Crystal & Space group & Case & Theory & Result & experiment \\
\hline
InGa5As2N8 & P-42m & - & PBEsol & calculated density 5.882 g/cm^3; nearest-neighbor distance averaged over all atoms 1.996 Å; a-axis length 4.650 Å; c 9.469 Å; mean As-site bond distance (CN = 4) 2.115 Å & - \\
BiTaO4 & Cmmm & - & PBEsol & atomic volume 14.1 A^3/atom & BiTaO4 (Pnna): volume = 13.72 Å³/atom (diffraction) \\
Na2CoC2O6 & P-1 & - & r²SCAN & magnetization M 0.00 μB/atom & - \\
cubic CsW$_2$N$_6$ & Fd$\bar{3}$m, no. 227 & pressure: 10 GPa & PET-MAD-S 1.6 (machine-learned potential) & atomic volume 15.2 A^3/atom & - \\